Crystal, Space group, System, Theory, Remark, Result, lab value
ordered Mg0.5Zn0.5PbTe2, R3m, -, r²SCAN+rVV10+SOC, -, electron effective mass 0.44 m_e, -
Cu2CdPbSTe3, Cm, -, DFT (PBEsol), -, formation enthalpy -0.16 eV/atom, -
In4Se3S2, C2/m, -, r2SCAN meta-GGA, -, unit cell dimension a 13.39 Å; lattice constant b 3.954 Å; lattice parameter c 9.832 Å; theoretical density 5.654 g/cc; mean nearest-neighbour distance 2.717 Å; lattice angle β of the conventional cell 121.0 °, -
Pd2Cu2InSn, I4mm, -, r²SCAN+rVV10, -, mean atomic volume 16.4 Å³/atom, -
BeAuVO4, I-4, -, r2SCAN meta-GGA, -, lowest optical phonon frequency at Γ (imaginary shown as negative) -71.80 cm⁻¹; average high-frequency dielectric constant 5.239; mean long-wavelength refractive index 2.289, -
NbVN2, P3m1, in the unit cell of NbAlN2, HISS+SOC, -, theoretical band-gap energy 0.00 eV, -
Y2AgSn, Fm-3m, -, AM05, -, mean atomic volume 24.3 Å³/atom, -
In4PNSb2, R3m, -, PET-OMAD-S (machine-learned potential), -, mean atomic volume 26.9 Å³/atom, -
CuAg2C3N3SeS2, Cm, -, SevenNet-0 (machine-learned potential), -, modulus of rigidity (Hill average) 3.79 GPa; Hill-averaged Young's modulus 10.76 GPa; ω_max(Γ) of the simulation cell 2207 cm⁻¹; mixing enthalpy with respect to Cm CuAg2C3N3S3 and Cm CuAg2C3N3Se3 -2.350 meV per atom; polycrystalline Poisson's ratio ν (Hill average) 0.418; longitudinal sound speed in the polycrystalline material 2.941 km s⁻¹, -
WGe2, I4/mmm, uniaxial [110] strain of +1%, r2SCAN meta-GGA, without LO-TO splitting, maximum zone-center phonon frequency (no LO-TO splitting) 272 cm⁻¹, -
ordered Sc0.875In0.125N, I4/mmm, -, DFT (PBEsol), -, mean atomic volume 11.3 Å³/atom, -
alpha-AgGaO2, R-3m, uniaxial [0001] strain of -1%, r2SCAN meta-GGA, -, unit cell dimension a 2.998 Å; lattice parameter c 18.45 Å; theoretical density 7.270 g/cc; mean nearest-neighbour distance 2.017 Å; minimum first-shell coordination distance d_min of Ag 2.081 Å; largest Ag–ligand distance in the first coordination shell 2.081 Å, "unstrained AgGaO2 (3-layer polytype, R-3m): a = 2.989, c = 18.523 Å (powder XRD)"
ordered Cd0.25Zn0.75Se0.75Te0.25, Pmm2, uniaxial [010] strain of +2.4%, PET-OMat-S (machine-learned potential), without LO-TO splitting, maximum zone-center phonon frequency (no LO-TO splitting) 207 cm⁻¹, -
MgIn2Se4, I-42m, -, evGW0@r²SCAN, -, theoretical minimum direct band gap 2.317 eV, -
V2In2N, R-3m, -, r²SCAN+D3(BJ)-ATM, -, formation enthalpy -0.54 eV/atom, -
PbSi7C2Ge6, Imm2, uniaxial [001] strain of +0.8%, DFT (PBEsol), -, density of states N(E) averaged over approximately EF ± 0.4 eV 0.242 states/eV per atom; strain energy Es 0.311 meV per atom; σ_uniaxial (tensile > 0) 0.669 GPa, -
LaSc2RhZn2, I4mm, -, DFT (PBEsol), -, mean atomic volume 19.8 Å³/atom, -
LiSnAs, R-3m, -1% equibiaxial strain in (10-10), r2SCAN meta-GGA, -, strain energy Es 1.094 meV per atom; mean in-plane normal stress in the tension-positive convention -0.822 GPa, -
Ni4InSb, C2/m, -, DFT (PBEsol), -, lowest optical phonon frequency at Γ (imaginary shown as negative) -72.82 cm⁻¹, -
Ga3AlPN3, Pm, uniaxial [100] strain of -1.6%, HISS, -, mean atomic volume 12.7 Å³/atom, -
Al3NbO7, Cmcm, -, SevenNet-l3i5 (machine-learned potential), -, K0 90 GPa, -
Ba3Ti2S7, I4/mmm, at a pressure of 2 GPa, PET-OMAD-S (machine-learned potential), -, mean atomic volume 22.8 Å³/atom, -
HfZrRuZn, I4/mmm, in the unit cell of HfNbRuZn, HSE06 hybrid DFT, without LO-TO splitting, maximum zone-center phonon frequency (no LO-TO splitting) 259 cm⁻¹, -
Ag2ScAlO4, P-6m2, 2/2 SL, DFT (PBEsol), doubtful, mh* (harmonic average over directions) 1.471 m_e, -
VPd, P4/mmm, -, MACE-MPA-0 (machine-learned potential), -, formation enthalpy -0.19 eV/atom, -
Sn2Cd3SSe4, R3m, -, DFT (PBEsol), -, density of states N(E) averaged over approximately EF ± 0.2 eV 0.092 states/eV per atom, -
TiRu3C, Pm-3m, -, HSE06 hybrid DFT, -, lowest optical phonon frequency at Γ (imaginary shown as negative) 103.2 cm⁻¹, -
ordered TiSi0.5Ge1.5, Amm2, -, HSE06 hybrid DFT, -, mean atomic volume 15.4 Å³/atom, -
Sr3PbSe4, P4/mmm, +0.5% equibiaxial strain in (001), r2SCAN meta-GGA, -, mean atomic volume 30.8 Å³/atom, -
Sr2SnO4, P21/m, -, r2SCAN meta-GGA, -, lowest optical phonon frequency at Γ (imaginary shown as negative) -60.78 cm⁻¹; average high-frequency dielectric constant 3.201; mean long-wavelength refractive index 1.789, -
Au4AgSn3, Pmm2, uniaxial [001] strain of +2%, DFT (PBEsol), -, mean atomic volume 21.7 Å³/atom, -
ordered SrCaMgAs0.5P1.5, Cm, -, HISS, -, mean atomic volume 25.2 Å³/atom, -